## ordered Ge₀.₃₇₅Si₀.₆₂₅ in Pmm2
GW (G0W0 from PBE) results
calculated bandgap energy: 0.86 eV

## magnesium tantalate in Cmmm
r2SCAN meta-GGA results
calculated bandgap energy: 3.02 eV
experiment: MgTa2O6 (P42/mnm): optical gap = 4.28 eV (at an unstated temperature, from the absorption edge in transmission, on a single crystal)

## HfPtSi in F-43m, constrained to the TiPtSi lattice
GW (G0W0 from PBEsol) results
calculated bandgap energy: 1.93 eV

## Al₂NP in P-4m2
HSE06 hybrid DFT results
calculated bandgap energy: 0.00 eV

## Ti₃VSi₃Ge in Pm, (010)-plane biaxial strain: +1%
DFT (PBE) results
calculated bandgap energy: 0.00 eV

## CoPt₂Ni₂Si₄ in P3m1, -0.5% [0001] uniaxial strain
r2SCAN meta-GGA results
calculated bandgap energy: 0.00 eV

## ReO3-type aluminum fluoride, (001)-plane biaxial strain: -2%
revPBE results
calculated bandgap energy: 8.04 eV
experiment: unstrained AlF3 (R-3c): band gap = 11.0 eV (approximate value)

## Rb2FCl in Pma2, -1.5% uniaxial strain along [100]
DFT (PBE) results
calculated bandgap energy: 4.75 eV